Simulation summary

crystal, space group, system, theory, remark, calculated min. direct gap [eV], experimental value
zinc-blende SnC, -, -, revPBE+D3, -, 0.754, -
SnGeSi2O8, #5, -1% biaxial strain in the (010) plane, PBE0@PBE, -, 6.113, -
Cd2CaAs2, #164, -, GW (G0W0@PBE), -, 0.813, -
Ti2LaKO6, #225, -, HSEsol, -, 3.195, -
Al5AgS8, #216, at 12 GPa, PBE+D3(BJ), -, 1.715, -
SnHfO4, #115, on the lattice of HfTiO4, mBJ, -, 4.086, -
NaSr2SiI, P4mm, -, HSEsol, -, 0.241, -
Zr2S3Se, -, "sheet, +0.8% biaxial strain in its plane", DFT-HSE06, -, 1.964, -
Al4P3Sb, Cm, -, PBE0+D3(BJ)-ATM, -, 2.030, -
ScGa5N6, #8, on the lattice of Ga5AlN6, vdW-DF-C09, -, 2.442, -
anatase HfO2, I41/amd, -2% biaxial strain in the (001) plane, DFT-PBE, -, 4.911, unstrained HfO2 (phase not stated): smallest direct gap 5.9 eV
MgSiN2, #166, -, DFT-PBEsol, -, 5.028, "MgSiN2 (Pna21): smallest direct gap 6.35 eV (film, optical transmittance)"
CdZnSSe, Pmm2, "+1.6% biaxial strain in the (001) plane, other dimensions held", DFT-PBE, -, 0.811, "Cd0.5Zn0.5S0.5Se0.5 (wurtzite, P63mc): band gap 2.45 eV (film, 300 K, optical transmission)"
ordered In0.5Ga0.5N, #156, -1.5% biaxial strain in the (0001) plane, HSE06@PBE, -, 1.473, "In0.5Ga0.5N (alloy, wurtzite, P63mc): band gap 1.75 eV (film, 295 K, optical absorption)"
MgS, P63mc, "-1.5% uniaxial strain along [1-100], other dimensions held", DFT-PBE, -, 3.437, -
Zn4MgCaAs4, #10, +0.75% shear strain between [100] and [010], DFT-HSE06, -, 0.916, -
cubic SrTiO3, Pm-3m, +1.6% biaxial strain in the (110) plane, GW (G0W0@PBE), -, 3.473, "unstrained SrTiO3 (cubic perovskite, Pm-3m): smallest direct gap 3.77 eV (single crystal, 300 K, spectroscopic ellipsometry)"
ordered Mg0.5Cd0.5Te, #156, -3% uniaxial strain along [11-20], PBE0@PBE, -, 2.829, -
Ga2Ge2Se2S3, #156, on the lattice of Sc2Ge2Se2S3, DFT-HSE06, "doubtful: the step to a band edge, which was taken from another method's bands, may not hold here", 0.922, -
AlYO3, #167, -, DFT-PBE, -, 5.159, -
Ti2AlLiO6, #25, -, DFT-HSE06, -, 4.656, -
rhombohedral BiAlO3, R3c, at 5 GPa, DFT-PBEsol, -, 2.870, -
ZnSnO2, #156, -, DFT-PBEsol, doubtful: the gap is so narrow that the bands may be crossed or inverted, 0.816, -
Ge3TiO8, Cmmm, -, AM05+U, doubtful: it relaxed to a cell whose proportions differ from the given one's by over 8%, 0.204, -